Crystal & Symmetry & Case & Theory & Remark & Result & observed \\
\hline
MgHgS2 & C2/m & - & SG4 & - & elastic Debye temperature θ_D 200.7 K & - \\
Hf3TiPd2 & P4mm & - & DFT (r2SCAN) & - & min. optical phonon freq. at Γ (imag. as negative) 62.29 1/cm & - \\
PdTa2 & P4/nmm, No. 129 & +0.75% shear strain between [001] and [100] & PET-OMAD-S (machine-learned potential) & - & min. optical phonon freq. at Γ (imag. as negative) 76.99 1/cm & - \\
SnFeRuZr & F-43m, No. 216 & +2.4% uniaxial strain along [110], other dimensions held & DFT (LDA) & - & theoretical E_g 0.00 eV & - \\
t-NbLaO4 & - & -3% uniaxial strain along [001] & DFT (r2SCAN) & without LO-TO splitting & highest Γ-point phonon frequency 805 1/cm & unstrained NbLaO4 (monoclinic fergusonite, C2/c): highest zone-centre phonon 803.4 cm⁻¹ (powder, 300 K, Raman spectroscopy) \\
rock-salt CaSe & Fm-3m & +1.5% uniaxial strain along [111], other dimensions held & DFT (r2SCAN) & - & avg. NN distance r_NN 2.986 Å; minimum first-shell coordination distance d_min of Se 2.986 Å; longest Se bond length in the first coordination shell 2.986 Å & - \\
Cd3Mg3S2Se4 & P-3m1 & - & DFT (r2SCAN) & - & min. optical phonon freq. at Γ (imag. as negative) 44.13 1/cm & - \\
Sc3AlN4 & R-3m & - & PET-MAD-S 1.6 (machine-learned potential) & - & lattice thermal conductivity at 300 K, averaged over x, y and z 19.79 W/m-K; 300 K lattice thermal conductivity (LTC) transverse to the c axis 20.00 W/m-K; c-axis lattice thermal conductivity at 300 K 19.35 W/m-K; lattice thermal conductivity (κ_xx + κ_yy + κ_zz)/3 at 300 K with one isotope per element 19.79 W/m-K & - \\